Simulation summary

zincblende GaAs (space group #216), +1% equibiaxial strain in (110)
functional: PBEsol
volume per atom: 23.0 A^3/atom
observed: unstrained GaAs (F-43m): volume 22.59 Å³/atom (diffraction)

Ti2SnGeO8 (space group Cmm2), on the lattice of Si2SnGeO8
functional: TPSS
conduction-band effective mass: 1.16 mₑ

Hf$_2$ZrTiO$_8$ (space group #21), +1.5% equibiaxial strain in (001)
functional: PBEsol
remark: doubtful
hole conductivity effective mass (directional harmonic mean): 2.247 mₑ

MnFePtNi$_9$ (space group #99)
functional: r2SCAN
volume per atom: 11.3 A^3/atom

CoV$_2$ (space group #225)
functional: MACE-MPA-0 (machine-learned potential)
min. optical phonon freq. at Γ (imag. as negative): 146.7 cm-1

tetragonal HfO$_2$, under 2 GPa pressure
functional: PBE
lattice parameter a: 3.596 Å
lattice parameter c: 5.200 Å
density: 10.40 g/cc
observed: HfO2 (tetragonal, P42/nmc) at ambient pressure: density 10.01 g/cm³ (high-temperature phase)

Ca$_3$SeTe$_2$ (space group #187)
functional: PBEsol
elastic stiffness coefficient c$_{13}$: 23.94 GPa
elastic stiffness coefficient c$_{33}$: 92.23 GPa
elastic stiffness coefficient c$_{44}$: 25.05 GPa

Fe2O3 (space group R-3c), +3% biaxial strain in the (0001) plane
functional: rigid-ion Morse (force field)
strain energy: 20.60 meV per atom
mean in-plane normal stress in the tension-positive convention: 11.30 GPa

LaPb$_2$TaO$_6$ (space group #12), -2.4% equibiaxial strain in (001)
functional: r2SCAN
remark: doubtful
hole conductivity effective mass (directional harmonic mean): 0.893 mₑ
strain energy: 9.814 meV per atom

YInAl2N4 (space group Pmmm), at 7.5 GPa
functional: PBEsol
lattice parameter a: 3.147 Å
b-axis lattice constant: 4.472 Å
lattice parameter c: 6.198 Å
density: 5.973 g/cc
average nearest-neighbour interatomic distance: 2.197 Å
shortest bond length from Al to its first coordination sphere: 2.192 Å

PrNi$_2$B$_2$C (space group #139), +2.4% equibiaxial strain in (110)
functional: PBEsol
remark: doubtful: the cells may be in different spin or electronic states, so their differences needn't come from the stated change
density of states within about 0.2 eV of the Fermi energy: 1.573 states/eV per atom
spin polarization around the Fermi energy: 70.06 %
maximum spin magnetic moment on a single atom: 1.746 Bohr magnetons
strain energy: 11.29 meV per atom

Ge$_3$SiO$_8$ (space group #3), -0.5% equibiaxial strain in (001)
functional: PET-OMat-S (machine-learned potential)
volume per atom: 9.0 A^3/atom